First-principles data

Compound; Symmetry; System; Functional; Remark; Result; lab value
hafnium nitride (HfN); P63/mmc, hexagonal; -2.25% [0001] uniaxial strain, lateral dimensions fixed; MS-PBEl; -; "density of electronic states g(E) within roughly 0.2 eV on either side of the Fermi level 0.230 states/eV per atom; E(ε) − E(0) 11.37 meV/atom; σ (uniaxial, tension positive) -13.83 GPa"; -
Zr2SOH2Br2; Pm; -; r2SCAN+D3(BJ); -; CBM effective mass 1.80 mₑ; -
Al8 Ca1 Y3; R3m, rhombohedral; -3% biaxial strain parallel to (0001); AM05; -; density of electronic states g(E) within roughly 0.4 eV on either side of the Fermi level 0.537 states/eV per atom; -
potassium oxide (K2O); P42/mnm, tetragonal; -; r2SCAN; -; volume 26 Å³/atom; K2O (Fm-3m): volume 22.22 Å³/atom (diffraction)
Pb4 S1 Se4 Sr1; Immm, orthorhombic; -; HSE06; -; "lattice parameter along the a axis 4.351 Å; b lattice parameter 6.138 Å; c-axis length 21.77 Å; D_calc 7.222 g/cm^3; average nearest-neighbor distance ⟨d_NN⟩ 3.056 Å"; -
F2 Fe1 Mn1 O2; Pmc21, orthorhombic; -; PBE+U; -; ΔH_f -2.2 eV atom⁻¹; -
Ge1 Hf2 O8 Sn1; I-4m2, tetragonal; +2.25% shear, axes [110] and [001]; r2SCAN; doubtful; directionally averaged hole effective mass (harmonic mean) 1.560 mₑ; -
Cs2AgAuCl6; I4/mmm; +0.8% uniaxial strain along [001]; PBEsol; without LO-TO splitting; top zone-centre optical mode 324 cm⁻¹; -
Cd2HgS2Te; Cm; -; PET-OMat-S (machine-learned potential); -; lowest optical-branch frequency at the BZ center (negative for an imaginary mode) 24.68 cm⁻¹; -
Hg1 Mg4 Te5; R-3m, rhombohedral; at 2 GPa; PBEsol; -; volume 25 Å³/atom; -
HfZr2Se6; P-31c; -1% biaxial strain in the (0001) plane; HSE06+D3(BJ); -; theoretical minimum direct band gap 1.656 eV; -
Al1 Cu2 Ti1; Pm-3m, cubic; -; r2SCAN; -; volume 14 Å³/atom; Al1 Cu2 Ti1 (Fm-3m): volume 13.66 Å³/atom (diffraction)
Ag3 Ca2 Ga1; R-3m, rhombohedral; -; SevenNet-l3i5 (machine-learned potential); -; volume 22 Å³/atom; -
C6H18Si2Se; C2/c, monoclinic; -; r2SCAN+rVV10; -; CBM effective mass 0.49 mₑ; -
Hg7O3Cl2; Pbcm; -; HSE06; -; "lattice parameter along the a axis 6.549 Å; b lattice parameter 11.79 Å; c-axis length 14.73 Å; D_calc 8.896 g/cm^3; average nearest-neighbor distance ⟨d_NN⟩ 2.231 Å; shortest O–neighbor distance in the first coordination shell 2.025 Å"; a = 6.471, b = 11.796, c = 13.89 Å (diffraction, on the paper's own axes)
Ge4 Si7 Sn1; Cm, monoclinic; -1% biaxial strain parallel to (010); GFN1-xTB (tight binding); -; "E(ε) − E(0) 2.214 meV/atom; average in-plane stress (tensile positive) -1.500 GPa"; -
Au4 Ge4 La3 Y1; C2/m, monoclinic; -; BEEF-vdW; -; ΔH_f -0.8 eV atom⁻¹; -
Cl2 Cu1 H4 O2; Pmna, orthorhombic; at 2.5 GPa; rev-vdW-DF2; -; net magnetization 0.1 Bohr magnetons per atom; -
Pt3 S3 Se1 Te4 Ti1; Cm, monoclinic; -; HSE06+D3(BJ); -; density of electronic states g(E) within roughly 0.4 eV on either side of the Fermi level 0.145 states/eV per atom; -
Ag3P11; Cm; -4.5% biaxial strain in the (001) plane; PBEsol; -; theoretical minimum direct band gap 0.970 eV; -
Cr3Hf2Ta3C8; P2/m; +4.5% uniaxial strain along [001]; HSE06; -; "density of electronic states g(E) within roughly 0.4 eV on either side of the Fermi level 0.185 states/eV per atom; spin polarization ratio near the Fermi energy 31.03 %; largest atomic spin magnetic moment 2.475 μB"; -
Cu1 Ni4 Pt3; I4/mmm, tetragonal; -; PBEsol; -; volume 12 Å³/atom; -
HgVS2; Pmc21; spins ferromagnetic; LDA; -; net magnetization 0.0 Bohr magnetons per atom; -
Co1 Fe1; Pnma, orthorhombic; -; MACE-MPA-0 (machine-learned potential); -; volume 12 Å³/atom; Co1 Fe1 (Pm-3m): volume 11.66 Å³/atom (diffraction)
tin disulfide (SnS2); Fd-3m, cubic; at 3 GPa; B1WC; -; theoretical minimum direct band gap 2.222 eV; SnS2 (CdI2 type (C6), P-3m1) at ambient pressure: smallest direct gap 2.88 eV (direct transition, optical absorption)
Hg1 Li2 S1 Se3 Si1; Cm, monoclinic; -; HSE06; -; "D_calc 4.607 g/cm^3; average nearest-neighbor distance ⟨d_NN⟩ 2.320 Å; lattice parameter along the a axis 7.993 Å; b lattice parameter 8.082 Å; c-axis length 6.934 Å; lattice angle β of the conventional cell 124.6 deg"; -
In1 S3 Sb1 Se1; P1, triclinic; -; r2SCAN; -; "directionally averaged hole effective mass (harmonic mean) 1.046 mₑ; G_Hill 8.10 GPa; Young's modulus E in the Hill approximation 20.46 GPa; Poisson's ratio ν_H in the Hill approximation 0.262; isotropic aggregate V_P 2.560 km s⁻¹"; -
Sr2Mg2ZnHg3Si4; Cm; -; PBEsol+D3; -; density of electronic states g(E) within roughly 0.4 eV on either side of the Fermi level 0.209 states/eV per atom; -
HfSe3; P21/m; +2% uniaxial strain along [100], other dimensions held; HSE06+D3; -; "average nearest-neighbor distance ⟨d_NN⟩ 2.518 Å; shortest Se–neighbor distance in the first coordination shell 2.343 Å; maximum distance from Se to its first-shell neighbors 2.899 Å"; -
dizirconium silicide (Zr2Si); I4/mcm, tetragonal; -; OFR2; -; volume 19 Å³/atom; volume 19.29 Å³/atom (diffraction)
wolframite-type GaTaO4; P2/c; -; HSE06+BSE; -; index of refraction at 589 nm (excitons included) 2.261; -
Br7 K3 Si1; P4/mbm, tetragonal; -; HSE06@PBE; -; theoretical bandgap 3.0 eV; -